Calculated properties

- barium lead sulfide BaPb$_{2}$S$_{3}$ [P-3m1, trigonal]: PET-OMat-S (machine-learned potential) Voigt–Reuss–Hill shear modulus 25.95 GPa, VRH-averaged elastic modulus E 65.76 GPa, second-order elastic constant C$_{11}$ 79.67 GPa, second-order elastic constant C$_{12}$ 26.66 GPa, second-order elastic constant C$_{13}$ 35.50 GPa, second-order elastic constant C$_{33}$ 68.58 GPa
- MnO [R-3m], +2% uniaxial strain along [11-20]: PBE harmonic average of the effective mass of holes over crystal directions 0.752 m₀, largest atomic spin magnetic moment 4.629 Bohr magnetons [experimental value: unstrained MnO (R-3m): ordered moment 4.61 μB (for Mn, 2 K, neutron powder diffraction)]
- chalcopyrite-type zinc germanium phosphide: PBE average electron effective mass 0.36 m₀
- Fe2Co2PtNi [Amm2]: EAM (force field) compression modulus 199 GPa
- RbK2FeO3 [C2/m]: PBE+U largest atomic spin magnetic moment 4.120 Bohr magnetons
- ZrO$_{2}$ (zirconium dioxide) [P4$_{2}$/nmc, tetragonal]: PBEsol average electron effective mass 0.76 m₀
- VPO$_{5}$ (vanadyl phosphate) [P4/nmm, tetragonal]: HSE03 calculated energy gap 2.7 eV
- scandium gallium aluminum oxide ScGaAl$_{2}$O$_{6}$ [R3, rhombohedral]: SevenNet-0 (machine-learned potential) compression modulus 205 GPa
- strontium lanthanum cobalt oxide Sr$_{2}$LaCo$_{3}$O$_{7}$ [P2, monoclinic]: r2SCAN calculated lowest unoccupied minus highest occupied band energy on the Brillouin-zone sampling grid (can exceed the band gap, 0 if smaller than 0.1 eV) 0.00 eV
- ScTe (scandium monotelluride) [Fm-3m, cubic]: PBEsol density 5.846 g/cm³, average nearest-neighbor distance 2.905 angstrom, cell parameter a 5.809 angstrom, average Te-site bond length (6 nearest neighbors) 2.905 angstrom [experimental value: ScTe (hexagonal, P63/mmc): density 5.65 g/cm³ (298 K)]
- GaInSeTe [R3m, rhombohedral], under biaxial strain of +3% in the (0001) plane, other dimensions fixed: PET-OMAD-S+D3(BJ) (machine-learned potential) lowest zone-center optical phonon frequency (negative if imaginary) 40.46 cm⁻¹
- lead gallium phosphide PbGa$_{5}$P$_{4}$ [R3m, rhombohedral]: SevenNet-0 (machine-learned potential) formation energy per atom -0.3 eV atom⁻¹
- Pb$_{2}$ZrTiO$_{6}$ (PZT 50/50) [Pmm2, orthorhombic], under biaxial strain of +2.25% in the (010) plane, other dimensions fixed: PBE0 calculated energy gap 4.1 eV
- intermetallic PdCd$_{3}$ [Pm-3m, cubic]: PBEsol mean atomic volume 18 Å³ per atom
- lanthanum yttrium iron oxide LaYFe$_{2}$O$_{6}$ [P-3m1, trigonal]: SevenNet-l3i5 (machine-learned potential) (remark: not the ground state) mean atomic volume 14 Å³ per atom
- 8H-zinc sulphide [P6$_{3}$mc, hexagonal], (10-10) biaxial strain, ε = -0.5%: Stillinger-Weber (force field) E(ε) − E(0) 0.309 meV per atom, average in-plane stress (σ$_{xx}$ + σ$_{yy}$)/2 (tensile > 0) -0.515 GPa
- Si$_{4}$CGe$_{3}$ [Amm2, orthorhombic], under uniaxial strain of +0.5% in the [010] direction: PBEsol maximum first-shell C–neighbour separation r$_{max}$ 2.118 angstrom, mean transverse strain ε$_{trans}$ -0.140 %
- rutile tin dioxide [P4$_{2}$/mnm, tetragonal]: r2SCAN average electron effective mass 0.21 m₀ [experimental value: electron mass 0.24 m_e (rutile)]
- AgCu3O2 [R-3m]: PBE (remark: without LO-TO splitting) highest optical phonon frequency at Γ 601 cm⁻¹
- InGaS2, sheet: HSEsol calculated minimum vertical band gap 2.698 eV
- Sn$_{3}$Ge$_{3}$Si$_{2}$ [P3m1, trigonal]: GFN1-xTB (tight binding) mean atomic volume 27 Å³ per atom
- SnGe$_{3}$S$_{2}$Se$_{2}$ [Pm, monoclinic], (001) biaxial strain, ε = +0.8%: HSE06@PBE calculated energy gap 1.3 eV
- indium gallium aluminum nitride InGa$_{4}$AlN$_{6}$ [Cm, monoclinic], (010) biaxial strain, ε = +2%: PBEsol mean atomic volume 12 Å³ per atom
- intermetallic Mn$_{2}$Ni$_{4}$CdGa [R-3m, rhombohedral]: MACE-MPA-0 (machine-learned potential) mean atomic volume 13 Å³ per atom